First-principles data

La2AsTe (P4/mmm)
functional: r2SCAN+rVV10
crystal density: 6.31 g/cm^3
formation energy ΔEcp relative to the most competing phases: 76 meV atom⁻¹
cohesive energy (E_coh): 5.32 eV/atom
density of states at the Fermi level: 0.38 per eV per atom

Mg2Re2Te5 (R-3)
functional: r2SCAN meta-GGA
crystal density: 5.45 g/cm^3
formation energy ΔEcp relative to the most competing phases: 206 meV atom⁻¹
cohesive energy (E_coh): 3.68 eV/atom

Zr2N (P4_2/mnm)
functional: DFT (PBEsol)
ΔEf: -1.38 eV/atom

GdZr2Ni2RuSb3 (P3m1), temperature: 300
functional: r2SCAN meta-GGA
remark: without scattering by spins
maximum directional lattice thermal conductivity at 300 K from the Boltzmann transport equation with r2SCAN: 7.11 W/m·K
direction-averaged phonon thermal conductivity of the isotopically pure crystal at 300 K from the Boltzmann transport equation with r2SCAN: 6.91 W/m·K
lattice contribution to the thermal conductivity along a at 300 K (Boltzmann transport, r2SCAN functional): 7.11 W/m·K
phonon thermal conductivity along b at 300 K from r²SCAN Boltzmann transport calculations: 7.11 W/m·K
r2SCAN BTE lattice thermal conductivity along c at 300 K: 6.03 W/m·K

CsGaHf2O6 (Cmcm)
functional: r2SCANh
cell volume per atom: 16.4 Å^3/atom

stannite copper zinc tin selenide(001) slab
functional: r2SCAN meta-GGA
ionisation energy: 4.92 eV

CaNi8F24 (R32), wavelength: 555, thickness: 200
functional: r2SCAN meta-GGA
colour coordinate a*: 35
CIELAB yellow-blue coordinate b*: 2
chroma √(a*² + b*²): 35
solar-weighted absorptance of a planar surface: 67 %
visible light transmission (VLT) at 200 nm film thickness: 13 %
photon-energy span of the hyperbolic band: 0.00 eV

CsCu3O2 (P-3m1), temperature: 600, bands: hse06, carriers: holes, doping: 19
functional: phonons at Γ and the response to a field (r2SCAN+U)
static permittivity entered in the AMSET transport calculation: 7.7
effective POP energy: 11 meV

Ca2SnO4 (Pbam), temperature: 300
functional: Boltzmann equation in PET-MAD, on a structure that the potential relaxed and DFT didn't
fractional contribution of the wave-like channel to κph at T = 300 K from the BTE using a machine-learning potential (MLP): 3.37 %
MLIP-BTE ratio of four-phonon to total scattering for heat-conducting modes at T = 300 K: 4.6 %
Λ at κ_cum/κL = 0.5 (MLP-based phonon BTE, 300 K): 28.0 nm
BTE-calculated a-axis lattice thermal conductivity κL at T = 300 K using a machine learning potential (MLP): 8.16 W/m·K
lattice contribution to the thermal conductivity along b at 300 K (Boltzmann transport, ML interatomic potential): 7.74 W/m·K
κL along c at 300 K (MLIP-BTE): 16.97 W/m·K

Li2ZrWN4 (Pc)
functional: r2SCAN, for one domain at 0 K
magnitude of the longitudinal piezoelectric coefficient d33 along c: 26.4 pC/N

BaMn2Ge2 (I4/mmm)
functional: r2SCAN meta-GGA
ΔEf: -0.49 eV/atom

osarsite (OsAsS), (10-1) surface plane
functional: r2SCAN meta-GGA
γ_surf: 1.71 J/m^2

AlSiCN (Pmn2_1)
functional: r2SCAN+rVV10
ΔEf: -0.95 eV/atom

SrTi(BO3)2 (R-3)
functional: r2SCAN, harmonic
minimum optical phonon frequency at q = 0 (r2SCAN, imaginary given as negative): 126 cm⁻¹
highest Γ-point phonon frequency without LO-TO splitting (r2SCAN): 1230 cm⁻¹
lowest cell-doubling phonon frequency (r2SCAN, negative if imaginary): 54 cm⁻¹
r²SCAN minimum phonon frequency (negative if imaginary, otherwise set to 0): 0 cm⁻¹
phonon cutoff frequency from r2SCAN: 1401 cm⁻¹
avg. phonon freq. (DFT, r2SCAN): 517 cm⁻¹

MoO3 (molybdic oxide) (P6_3/mcm)
functional: r2SCAN+U
cell volume per atom: 15.2 Å^3/atom
measured: MoO3 (Pnma): volume = 12.69 Å³/atom (diffraction)

Y5ZnSb4 (I4/m), gap: HSE06, wavelength: 365, period: 100, width: 30, height: 150
functional: Meep, on r2SCAN
polarization extinction ratio (PER) of the wire grid at 365 nm: 23.7 dB
wire-grid polarizer transmittance at 365 nm: 66 %